tetragonal CoCu2Ga (P4mm, No. 99)
functional: PBEsol
mean atomic volume: 11.6 Å^3/atom

orthorhombic Y3Sc3FeSb2 (Amm2, No. 38), +2% uniaxial strain parallel to [010]
functional: PET-OMat-S (machine-learned potential)
mean atomic volume: 24.7 Å^3/atom

tetragonal KCdBi (P4/nmm, No. 129)
functional: PBEsol+D3(BJ)
mean atomic volume: 30.4 Å^3/atom

Ni4AgCuSn2 (P4/mmm)
functional: PBE
mean atomic volume: 14.2 Å^3/atom

monoclinic WCrB8 (C2/m, No. 12), +3.6% (001) biaxial strain
functional: MACE-MPA-0 (machine-learned potential)
mean atomic volume: 8.5 Å^3/atom

trigonal Ba2SrZr2SnO9 (P3m1, No. 156), at 4 GPa
functional: rigid-ion Morse (force field)
mean atomic volume: 14.1 Å^3/atom

orthorhombic VW2NbC4 (Pmm2, No. 25), at 5 GPa
functional: r2SCAN
mean atomic volume: 10.3 Å^3/atom

Sc2InN3 (Immm), +2.4% biaxial strain in the (001) plane
functional: RPBE
mean atomic volume: 12.8 Å^3/atom

rock-salt TiC (Fm-3m, No. 225)
functional: PBEsol
mean atomic volume: 9.9 Å^3/atom
lab value: volume 10.13 Å³/atom (diffraction)

tetragonal LaYPt4Ga4 (P4mm, No. 99), at 4 GPa
functional: PBEsol
mean atomic volume: 18.0 Å^3/atom

monoclinic Cu2ScAlO4 (P2/m, No. 10)
functional: SevenNet-0 (machine-learned potential)
mean atomic volume: 11.6 Å^3/atom

orthorhombic HgSnMgO3 (Pmm2, No. 25), at 12 GPa
functional: MACE-MPA-0 (machine-learned potential)
mean atomic volume: 12.8 Å^3/atom

monoclinic Rb2GeSe3 (C2/m, No. 12), -0.8% uniaxial strain parallel to [001]
functional: CHGNet 0.3.0 (machine-learned potential)
mean atomic volume: 36.7 Å^3/atom
lab value: unstrained Rb2GeSe3 (C2/m): volume 33.99 Å³/atom (diffraction)

hexagonal WSTe (P-6m2, No. 187)
functional: optB88-vdW
mean atomic volume: 22.4 Å^3/atom

Pb2Ge2Se2TeS (P4/mmm)
functional: PBEsol
mean atomic volume: 25.8 Å^3/atom

monoclinic Cd2Pb3Se2Te3 (Cm, No. 8)
functional: revPBE
remark: doubtful: it relaxed to a cell whose proportions differ from the given one's by over 8%
mean atomic volume: 40.4 Å^3/atom

rhombohedral Li4NCl (R-3m, No. 166), -2% (0001) biaxial strain
functional: PBEsol
mean atomic volume: 11.9 Å^3/atom

wurtzite GaN, +1% (0001) biaxial strain
functional: LDA
mean atomic volume: 11.4 Å^3/atom
lab value: unstrained GaN (P63mc): volume 11.52 Å³/atom (diffraction)

CuPt-type Ga2AsSb
functional: PET-OMAD-S (machine-learned potential)
mean atomic volume: 25.6 Å^3/atom

LiCuS (P63/mmc)
functional: PBE
mean atomic volume: 15.2 Å^3/atom

orthorhombic HfTa2NbO8 (Imm2, No. 44), -3% uniaxial strain parallel to [010]
functional: PBE
mean atomic volume: 12.0 Å^3/atom

trigonal CaMg2Sb2 (P-3m1, No. 164)
functional: SevenNet-l3i5+D3(BJ) (machine-learned potential)
mean atomic volume: 27.5 Å^3/atom
lab value: volume 28.51 Å³/atom (diffraction)

OsGe (P213)
functional: PET-MAD-S 1.6 (machine-learned potential)
mean atomic volume: 14.8 Å^3/atom

1T-HfS2 (P-3m1, No. 164)
functional: PBE+D3(BJ)
mean atomic volume: 21.6 Å^3/atom